Calculated properties

In experiments on undoped HZn2BO4 (P21), the band gap is 5.33 eV (powder, 295 K, diffuse reflectance). According to DFT-LDA, Fe substituting for Zn (site 2 of 2) in HZn2BO4 (P21) (1 in 8) (remark: doubtful) has a theoretical width of the largest electronic gap close to E_F of 1.697 eV.
According to GGA-PBEsol, I substituting for Se (site 3 of 3) in Mg3Zn5S5Se3 (P3m1) (1 in 12) has a theoretical width of the largest electronic gap close to E_F of 1.407 eV and a theoretical HOMO-LUMO energy gap ΔE_HL of 0.000 eV.
Experiment gives AgAlS2 (I-42d) a band gap of 3.13 eV (chalcopyrite). At the HSE06 hybrid DFT level, chalcopyrite AgAlS2 (I-42d) shows a theoretical width of the largest electronic gap close to E_F of 3.159 eV and a theoretical HOMO-LUMO energy gap ΔE_HL of 3.159 eV.
At the evGW0@r2SCAN level, Ba3SiO5 (I4/mcm) shows a theoretical width of the largest electronic gap close to E_F of 5.271 eV and a theoretical HOMO-LUMO energy gap ΔE_HL of 5.271 eV.
At the r2SCAN+D3(BJ) level, neutral V_P in ordered In0.25Ga0.25Al0.5P (I-4, tetragonal) (periodic cell with 32 atoms) shows a theoretical width of the largest electronic gap close to E_F of 0.736 eV and a theoretical HOMO-LUMO energy gap ΔE_HL of 0.000 eV.
Measurements on undoped Mg3N2 (anti-bixbyite, Ia-3) find a band gap of 2.8 eV. At the GW (G0W0@r2SCAN) level, Sn substituting for Mg in Mg3N2 (Ia-3) (1 in 24) shows a theoretical width of the largest electronic gap close to E_F of 1.180 eV and a theoretical HOMO-LUMO energy gap ΔE_HL of 0.837 eV.
According to HSE06 hybrid DFT, F_S in AgHS (C2/m, monoclinic) (sublattice concentration 1/16) has a theoretical width of the largest electronic gap close to E_F of 1.531 eV and a theoretical HOMO-LUMO energy gap ΔE_HL of 0.000 eV.
Experiment gives TaLaN2O (perovskite) an optical gap of 2.0 eV (powder, 298 K, diffuse reflectance onset). At the HSE06 hybrid DFT level, TaLaN2O (Pmc2_1, orthorhombic) shows a theoretical width of the largest electronic gap close to E_F of 2.162 eV and a theoretical HOMO-LUMO energy gap ΔE_HL of 2.162 eV.
At the HSEsol level, V substituting for Cr in CrF5 (Pbcm) (1 in 4) (remark: doubtful) shows a theoretical width of the largest electronic gap close to E_F of 2.886 eV.
According to r2SCANh, MgLa2GeO6 (R-3) has a theoretical width of the largest electronic gap close to E_F of 5.798 eV and a theoretical HOMO-LUMO energy gap ΔE_HL of 5.798 eV.
At the HSE06 hybrid DFT level, neutral Ge_i in GeAl2O4 (Ama2, orthorhombic) (periodic cell with 42 atoms) shows a theoretical width of the largest electronic gap close to E_F of 2.485 eV and a theoretical HOMO-LUMO energy gap ΔE_HL of 2.485 eV.
According to HSE06 hybrid DFT, neutral Se_Pb in PbSe2 (Pnnm, orthorhombic) (periodic cell with 24 atoms) has a theoretical width of the largest electronic gap close to E_F of 0.250 eV and a theoretical HOMO-LUMO energy gap ΔE_HL of 0.250 eV.